ordered GaP0.25As0.75 (Amm2) | GW (G0W0 from PBEsol) | calculated band gap Eg 1.2 eV; vs experimental value: GaP0.25As0.75 (alloy, F-43m): band gap = 1.72 eV (film, photoluminescence)
NbGe2Sb (R3m), with the lattice vectors of VGe2Sb | PBE | calculated band gap Eg 0.0 eV
CuAu-ordered GaAlAs2 (P-4m2), -1.5% uniaxial strain along [100] | LDA | calculated band gap Eg 0.9 eV
SnZrMg4O8 (P2/m), +4.5% biaxial (001) strain at constant perpendicular cell length | HSE06@PBE | calculated band gap Eg 4.5 eV
ordered Hg0.5Zn0.5S (P3m1), -0.5% biaxial strain parallel to (10-10) | HSE06@PBE | calculated band gap Eg 1.5 eV
RuSrO3 (I4/mcm), +1.5% biaxial strain parallel to (001) | PBEsol | calculated band gap Eg 0.0 eV; vs experimental value: unstrained RuSrO3 (Pnma): band gap = 0 eV (a metal, no gap)
ZnCdMgO3 (Cm), +3% [001] uniaxial strain, lateral dimensions fixed | HSE06@PBE | calculated band gap Eg 2.3 eV
PtZrS2Se2, atomically thin sheet, uniaxial ΔL/L0 = +1.5% along the in-plane direction orthogonal to a shortest lattice vector | HSE06@PBE | calculated band gap Eg 1.2 eV
α-CsPbI3 (Pm-3m) | GW (G0W0 from PBE) | calculated band gap Eg 2.3 eV
P-AuBr | HSE06 | calculated band gap Eg 2.2 eV
W2VN3 (R32), R32-ordered, unlike-pair fraction 42% | PBE | calculated band gap Eg 0.0 eV
BiGaN2 (P3m1) | r2SCAN | calculated band gap Eg 0.0 eV
α-TiNBr (Pmmn), +1.5% biaxial strain in the (001) plane | r2SCAN+rVV10 | calculated band gap Eg 0.9 eV
Nb4HfC2N3 (R3m) | WC | calculated band gap Eg 0.0 eV
wurtzite MgO, at 3 gigapascals | WC | calculated band gap Eg 3.4 eV; vs experimental value: MgO (rock-salt, Fm-3m) at ambient pressure: band gap = 7.8 eV (approximate)
CO2 (P3_121) | HSE03 | calculated band gap Eg 8.1 eV
Mn2FeCuO6 (R3) | HSE06 | calculated band gap Eg 0.8 eV
ordered Sn0.5Ge0.5Sb2S4, atomically thin sheet | HSE03 | calculated band gap Eg 0.7 eV
Pb6SeTe5 (P2/m), +1.5% shear deformation between [100] and [001] | PBEsol | calculated band gap Eg 0.4 eV
orthorhombic TiBaO3 | GW (G0W0 from PBE) | calculated band gap Eg 4.0 eV; vs experimental value: TiBaO3 (P4mm): band gap = 3.2 eV
Hf2ZrS6 (R-3), +2.25% biaxial strain in the (0001) plane | PBE0@PBE | calculated band gap Eg 2.5 eV
ordered Sn0.8Ge0.2Se0.2Te0.8 (R3m), at 3 gigapascals | HSE06 (remark: doubtful: the step to a band edge, which was taken from another method's bands, may not hold here) | calculated band gap Eg 0.3 eV
FeSb2 (Pnnm), initial space group Pnn2 | PBEsol | calculated band gap Eg 0.0 eV; vs experimental value: band gap = 0.03 eV (marcasite, electrical transport)
ordered Zn0.5Hg0.5Se0.75Te0.25 (Pm), at 2 gigapascals | vdW-DF2 | calculated band gap Eg 0.0 eV